Computed values

DFT (r2SCAN) run on Na2TlSbSe4 (space group I-42m), on the lattice of Na2TlPSe4 finished: lowest optical phonon at the zone centre (negative if imaginary) = 27.61 cm⁻¹, mean electronic relative permittivity = 6.033, long-wavelength refractive index (mean over directions) = 2.456
vdW-DF2 run on CuC4N2H4Cl2 (space group C2/m), at 6 GPa finished: lowest optical phonon at the zone centre (negative if imaginary) = 112.2 cm⁻¹
DFT (r2SCAN) run on AlB2N3 (space group P63mc), at 4 GPa finished: lowest optical phonon at the zone centre (negative if imaginary) = 128.2 cm⁻¹, mean lattice thermal conductivity at 300 K = 102.9 W/(m K), lattice thermal conductivity across the c axis at 300 K = 120.4 W/(m K), lattice thermal conductivity along the c axis at 300 K = 67.74 W/(m K), mean lattice thermal conductivity at 300 K with a single isotope of each element = 109.3 W/(m K)
DFT (PBEsol) run on ScCoFeGe2 (space group I-4m2), -0.75% biaxial strain in the (001) plane finished: lowest optical phonon at the zone centre (negative if imaginary) = 143.2 cm⁻¹
DFT (r2SCAN) run on In3Al2AsSb4 (space group R3m) finished: lowest optical phonon at the zone centre (negative if imaginary) = 29.11 cm⁻¹
DFT (r2SCAN) run on SnGeSe4 (space group C2), -3% uniaxial strain along [100], other dimensions held finished: lowest optical phonon at the zone centre (negative if imaginary) = 50.63 cm⁻¹
BEEF-vdW run on MgNiCuSn (space group F-43m) finished: lowest optical phonon at the zone centre (negative if imaginary) = 104.2 cm⁻¹
DFT (PBEsol) run on MgIr3 (space group Imm2), -1.5% biaxial strain in the (001) plane finished: lowest optical phonon at the zone centre (negative if imaginary) = 123.6 cm⁻¹
PET-OMAD-S (machine-learned potential) run on RbCdInBr6 (space group P312) finished: lowest optical phonon at the zone centre (negative if imaginary) = 32.61 cm⁻¹
DFT (PBEsol) run on MnPtNi4 (space group Cmmm), +1.5% uniaxial strain along [100] finished: lowest optical phonon at the zone centre (negative if imaginary) = 139.8 cm⁻¹
DFT (PBEsol) run on Sr2CdSb2 (space group Cmc21) finished: lowest optical phonon at the zone centre (negative if imaginary) = 50.98 cm⁻¹
DFT (PBEsol) run on CdSnSiO5 (space group C2/c), -2.4% uniaxial strain along [001] finished: lowest optical phonon at the zone centre (negative if imaginary) = 10.15 cm⁻¹, mean electronic relative permittivity = 3.863, long-wavelength refractive index (mean over directions) = 1.966
hybrid DFT (HSE06) run on In2Al2P3As (space group R3m), +3% biaxial strain in the (0001) plane, other dimensions held finished: lowest optical phonon at the zone centre (negative if imaginary) = 46.81 cm⁻¹
MACE-MPA-0 (machine-learned potential) run on Ca2Pd3In (space group R-3m) finished: lowest optical phonon at the zone centre (negative if imaginary) = 59.17 cm⁻¹
hybrid DFT (HSE06) run on BaLa2O4 (space group Fd-3m) finished: lowest optical phonon at the zone centre (negative if imaginary) = 70.51 cm⁻¹
hybrid DFT (HSE06) run on YPtPdIn (space group F-43m) finished: lowest optical phonon at the zone centre (negative if imaginary) = 63.95 cm⁻¹
DFT (PBEsol) run on quartz-type GeO2 finished: lowest optical phonon at the zone centre (negative if imaginary) = 114.3 cm⁻¹, mean electronic relative permittivity = 3.207, long-wavelength refractive index (mean over directions) = 1.791, birefringence (extraordinary less ordinary index) = 0.034; vs experimental value: refractive index = 1.708 (crystalline, 4-coordinated Ge, at 589 nm, mean over crystal directions if anisotropic), size of the birefringence = 0.04 (hexagonal); GeO2 (P42/mnm): electronic permittivity = 4.1 (in the basal plane)
hybrid DFT (HSE06) run on NbIrCuPt (space group Pmmm) finished: lowest optical phonon at the zone centre (negative if imaginary) = 86.81 cm⁻¹
hybrid DFT (HSE06) run on Ti2WRu (space group Fm-3m) finished: lowest optical phonon at the zone centre (negative if imaginary) = 154.9 cm⁻¹
MACE-MPA-0 (machine-learned potential) run on NaBTiO4 (space group I-4) finished: lowest optical phonon at the zone centre (negative if imaginary) = 115.0 cm⁻¹
DFT (PBEsol) run on Mg2AuIn (space group Fm-3m) finished: lowest optical phonon at the zone centre (negative if imaginary) = 60.04 cm⁻¹
DFT (LDA) run on chalcopyrite CuInSe2 (space group I-42d), +2.4% biaxial strain in the (110) plane finished: lowest optical phonon at the zone centre (negative if imaginary) = 61.42 cm⁻¹
hybrid DFT (HSE06) run on MoPt2 (space group I4/mmm) finished: lowest optical phonon at the zone centre (negative if imaginary) = 48.31 cm⁻¹
DFT (r2SCAN) run on TiV2Ru (space group F-43m), at 3 GPa finished: lowest optical phonon at the zone centre (negative if imaginary) = 224.8 cm⁻¹